Calculated properties

w-BN (P63mc); LDA; lowest optical phonon at the zone centre (negative if imaginary) 476.4 cm⁻¹; mean electronic relative permittivity 4.578; long-wavelength refractive index (mean over directions) 2.140; birefringence (extraordinary less ordinary index) 0.035; vs experiment: BN (cubic, F-43m): refractive index = 2.12; BN (hexagonal layered (hBN), P63/mmc): size of the birefringence = 0.9 (single crystal, at 250 nm, optically negative, imaging spectroscopic ellipsometry); BN (zincblende, F-43m): electronic permittivity = 4.46 (300 K)
hexagonal Sm₃VSb₅ (P6₃/mcm, hexagonal); PBE; lattice constant a 9.283 Å; lattice constant c 6.306 Å
hexagonal W₃ZrS₄Se₄ (P-6m2, hexagonal), +2.4% biaxial strain parallel to (0001); optB88-vdW; volume 21.6 Å³ per atom
rhombohedral Mn₂STe (R-3m, rhombohedral); WC; magnetic moment 0.00 μB per atom
trigonal HfTiMoN₃ (P3m1, trigonal); PBE; volume 10.5 Å³ per atom
tetragonal Ru₂GeSi (P4/mmm, tetragonal), +1% biaxial strain parallel to (110); PBEsol; volume 13.1 Å³ per atom
hexagonal BaAlGa (P-6m2, hexagonal); PET-MAD-S 1.6 (machine-learned potential); elastic constant C44 24.62 GPa; Poisson's ratio (Hill average) 0.230; longitudinal speed of sound in a polycrystal 4.088 km/s; transverse speed of sound in a polycrystal 2.421 km/s; elastic Debye temperature 257.7 K
NiAs-type TiSb; PET-OMat-S (machine-learned potential); volume 22.3 Å³ per atom; vs experiment: volume = 22.91 Å³/atom (diffraction)
ZrO2 (P42/nmc), +3% biaxial strain in the (110) plane; PBE; calculated band gap 3.96 eV; vs experiment: unstrained ZrO2 (tetragonal, P42/nmc): band gap = 5.8 eV
zincblende AlN, +2% equibiaxial strain in (111), other strain components zero; r2SCAN; calculated smallest direct gap 4.365 eV; vs experiment: AlN (F-43m): smallest direct gap = 5.93 eV (film, spectroscopic ellipsometry)
monoclinic GaAl₃P₂As₂ (Pm, monoclinic); GW (G0W0@PBE); calculated smallest direct gap 2.057 eV
trigonal GaAlNP (P3m1, trigonal), -3% uniaxial strain parallel to [11-20]; PBE; energy relative to the unstrained cell 5.536 meV/atom; uniaxial stress, positive in tension -4.063 GPa